Calculated properties

- Mn3Pt (space group P63/mmc), (0001) surface, 6.0 Å film: PET-OMat-S (machine-learned potential) E$_{surf}$ 2.2 J m⁻²
- CaZnO$_2$ (space group No. 156): HSE calculated maximum bandgap in the neighbourhood of the Fermi energy 2.989 eV, calculated ε(lowest unoccupied) − ε(highest occupied) 2.989 eV
- Al$_3$P$_2$As (100) surface (space group No. 119), film thickness 3.9 Å: GGA-PBEsol (remark: doubtful: it includes the strain energy of another functional's geometry) E$_{surf}$ 0.8 J m⁻²
- Mo$_3$Al$_8$ (space group No. 12), V$_{Al}^{×}$ center (site 1 of 4), supercell of 33 atoms, under aluminum-rich conditions: r2SCAN+D3(BJ)-ATM formation enthalpy 2.7 eV
- CoCu$_2$ (001) surface (space group No. 139), film thickness 5.5 Å: GGA-PBE density of states within about 0.2 eV of the Fermi energy 0.858 states/eV per atom, spin polarization around the Fermi energy -58.28 %, largest single-site spin moment (m$_{max}$) 1.655 μB
- CuPt-type Ga$_2$AsSb, Sn$_{Ga}$ center (next to 1 As and 3 Sb), 1 of 14 replaced: DFT-LDA density of states within about 0.4 eV of the Fermi energy 0.118 states/eV per atom
- Pb$_2$SeTe (11-20) surface (space group No. 166), film thickness 8.8 Å: DFT-LDA VBM depth below vacuum 4.9 eV
- Zn$_2$NCl (space group No. 160), two-dimensional (2D) nanosheet, 1-layer: HSE calculated bandgap energy 1.6 eV [measured: bulk Zn2NCl (Pna21): band gap = 3.21 eV]
- ordered MgSe0.25S0.25Te0.5 (space group No. 6): GGA-PBEsol Voigt–Reuss–Hill shear modulus 13.15 GPa, E$_{VRH}$ 35.78 GPa, maximum phonon frequency at Γ (simulation cell) 323.4 1/cm, formation energy referenced to the Pmn21 phases of Mg$_2$SeTe and Mg$_2$STe 1.528 meV/atom, isotropic Poisson ratio (VRH) 0.360, longitudinal acoustic velocity (polycrystalline average) 4.216 km/s
- CoNi$_2$Si$_6$ (100) surface (space group No. 71), film thickness 3.8 Å: GGA-PBEsol work function Φ 4.7 eV
- WMoTe$_4$ (space group No. 31), two-dimensional (2D) nanosheet, number of layers: 2: revPBE (remark: doubtful) work function Φ 4.4 eV
- CaSO4 (space group F-43m), (110) surface, 9.1 Å film: HSE06@PBE calculated bandgap energy 5.8 eV
- BaSrSi4 (space group P-3m1), Ni substituting for Si (site 1 of 2), 1 in 16: r²SCAN substitutional energy -0.8 eV
- CdTeMoO$_6$ (space group No. 113), two-dimensional (2D) nanosheet, number of layers: 2: rev-vdW-DF2 VBM depth below vacuum 8.2 eV
- TiNbC$_2$ (space group No. 166), Mo$_{Ti}$ center, 1 of 7 replaced: WC (remark: doubtful: it includes the strain energy of another functional's geometry) substitutional energy 1.9 eV
- CoFe (space group R-3m), neutral Fe vacancy, 32-atom cell: GGA-PBE average outward displacement of the defect's nearest neighbors -0.054 Å, maximum host-atom displacement Δr$_{max}$ 0.065 Å
- Au (space group Im-3m): EAM (force field) atomic volume 17 Å^3/atom [measured: Au (Fm-3m): volume = 16.96 Å³/atom (diffraction)]
- Ga$_5$PAs$_4$ (space group No. 8), Sn$_{As}$ center (site 3 of 4), 1 of 12 replaced: GGA-PBEsol substitutional energy 1.5 eV
- ScInNb$_2$O$_8$ (space group No. 3), V$_{O}^{×}$ center (next to 1 In, 1 Nb and 1 Sc), 24-atom supercell: GGA-PBEsol average outward displacement of the defect's nearest neighbors -0.151 Å, maximum host-atom displacement Δr$_{max}$ 0.956 Å
- Heusler Ni2MnSn (space group Fm-3m), Mg substituting for Mn, 25% Mg: vdW-DF-cx density of states within about 0.4 eV of the Fermi energy 0.598 states/eV per atom, spin polarization around the Fermi energy -17.79 %, total magnetic moment per cell 11.71 μB, largest single-site spin moment (m$_{max}$) 3.375 μB
- sodium iron arsenide, (100) thin film, ≈14-Å-thick layer with the outermost As substituted by Pb, indices in the ordered crystal's lattice basis: GGA-PBEsol (remark: doubtful: the cells may be in different spin or electronic states, so their differences needn't come from the stated change) magnetic moment 0.3 μB per atom
- Ba6SiGeO10 (space group I-42m): GGA-PBE calculated bandgap energy 3.3 eV
- magnesium oxide, (001) thin film, approx. thickness 8 Å, Ni instead of the outermost Mg: r²SCAN mean distance to the closest neighbouring atom 2.061 Å, separation of the outermost nuclei along the surface normal 6.264 Å, separation between a replacement atom and the closest atom in the rest of the thin film 2.067 Å
- rock-salt vanadium carbide (001) surface (space group No. 225), film thickness 18.5 Å: r²SCAN work function Φ 4.3 eV [measured: VC (Fm-3m): work function = 3.85 eV (298 K)]
- TaSi$_3$C$_4$ (space group No. 215): GGA-PBE atomic volume 12 Å^3/atom
- Ge$_4$TeSe$_3$ (space group No. 160): GGA-PBEsol Voigt–Reuss–Hill shear modulus 30.82 GPa, E$_{VRH}$ 75.69 GPa, elastic tensor component C$_{11}$ 107.1 GPa, elastic tensor component C$_{12}$ 25.56 GPa, elastic tensor component C$_{13}$ 29.57 GPa, elastic tensor component C$_{33}$ 53.87 GPa
- spinel ZnIn2O4 (space group Fd-3m): r2SCAN+rVV10 calculated bandgap energy 1.7 eV
- Li$_2$Y (space group No. 227), V$_{Li}^{×}$ center, 24-atom supercell: DFT-LDA average outward displacement of the defect's nearest neighbors -0.092 Å, maximum host-atom displacement Δr$_{max}$ 0.096 Å
- NbSnS$_4$ (space group No. 10): GGA-PBE density of states within about 0.2 eV of the Fermi energy 0.437 states/eV per atom
- HfZr$_2$TiSi$_4$ (space group No. 6), O$_{i}^{×}$ center, 32-atom supercell: r²SCAN maximum host-atom displacement Δr$_{max}$ 0.179 Å
- diamond cubic Si (space group Fd-3m), (110) surface, 17.4 Å film, hydrogen-capped: GGA-PBE electron affinity 3.8 eV
- Mg$_3$CdMnZnO$_6$ (space group No. 8): GGA-PBEsol formation energy per atom -2.0 eV per atom